Computed values

DFT-LDA run on CoIrRu4 in P3m1, -0.8% strain applied along the [11-20] axis finished: density of states N(E) averaged over approximately E_F ± 0.2 eV = 0.900 states/eV per atom, electron spin polarization in an energy window around E_F = -3.18 %, maximum local spin moment = 1.095 Bohr magnetons
SevenNet-l3i5 (machine-learned potential) run on B2 PtTi in Pm-3m finished: cell volume per atom = 16.1 Å³ per atom [measured: volume 16.26 Å³/atom (diffraction)]
rev-vdW-DF2 run on MnS2 in P63mc, spins parallel finished: cell volume per atom = 17.4 Å³ per atom [measured: MnS2 (Pa-3): volume 18.76 Å³/atom (diffraction)]
DFT (PBEsol) run on Zr6Ge2N in P-31m, +2% biaxial strain in the (11-20) plane finished: density of states N(E) averaged over approximately E_F ± 0.2 eV = 0.905 states/eV per atom, energy relative to the unstrained structure = 5.829 meV atom⁻¹, half-trace of the in-plane stress tensor (compression negative) = 2.184 GPa
DFT (PBEsol) run on CuAuO in P2_1/m finished: formation energy per atom = -0.13 eV atom⁻¹
DFT (PBEsol) run on L10 RhMn in P4/mmm, on the lattice of PtMn finished: density of states N(E) averaged over approximately E_F ± 0.4 eV = 1.346 states/eV per atom, maximum local spin moment = 3.077 Bohr magnetons [measured: unstrained RhMn (tetragonal CuAu (L1_0) type, P4/mmm): ordered moment 2.3 μB (for Mn, 77 K, neutron diffraction)]
PET-OMAD-S (machine-learned potential) run on SnSrS2 in R-3m finished: frequency of the lowest Γ-point optical mode (negative values denote imaginary frequencies) = 53.68 cm⁻¹
SOGGA11 run on tetragonal CaTiO3 in I4/mcm, -1.5% uniaxial strain along [110] (remark: doubtful) finished: conduction-band effective mass = 0.85 m0
DFT (PBEsol) run on Cu2Co3PtAl2 in Pmmm (remark: doubtful: it relaxed to a cell whose proportions differ from the given one's by over 8%) finished: net spin moment = 0.41 μB/atom
PET-OMat-S (machine-learned potential) run on NiW3 in Pm-3n finished: longitudinal wave speed c_L in a polycrystal = 5.026 km/s, shear sound speed (polycrystalline) = 2.591 km/s, elastic Debye temperature θ_D = 350.8 K
DFT (r2SCAN) run on MnMoF5 in C2/c finished: a-axis lattice constant = 8.813 Å, unit cell dimension b = 6.563 Å, lattice constant c = 7.633 Å, calculated density = 4.070 g/cm3, mean nearest-neighbor separation = 2.033 Å, β (conventional cell) = 114.7 degrees
DFT (r2SCAN) run on BaLuP2O8 in P-3m1, -2% biaxial strain in the (0001) plane finished: cell volume per atom = 15.3 Å³ per atom
MACE-MPA-0 (machine-learned potential) run on NiBaC2O6 in R-3m (remark: not the ground state) finished: cell volume per atom = 12.6 Å³ per atom
DFT (r2SCAN) run on Na4IrS4 in C2/m (remark: not the ground state) finished: density of states N(E) averaged over approximately E_F ± 0.2 eV = 0.247 states/eV per atom, electron spin polarization in an energy window around E_F = -94.94 %, arithmetic mean of the Voigt and Reuss shear moduli = 8.39 GPa, Young's modulus (Voigt–Reuss–Hill average) = 22.99 GPa, maximum local spin moment = 1.273 Bohr magnetons, Poisson's ratio ν_H in the Hill approximation = 0.370
hybrid DFT (HSE06) run on LuAgO2 in P63/mmc finished: calculated minimum direct band gap = 4.158 eV
HSE12s run on Fe2Co7Pt3 in Cm, -3% biaxial strain in the (001) plane (remark: doubtful: the run may have ended in a false, metastable or unconverged electronic or spin state) finished: net spin moment = 1.84 μB/atom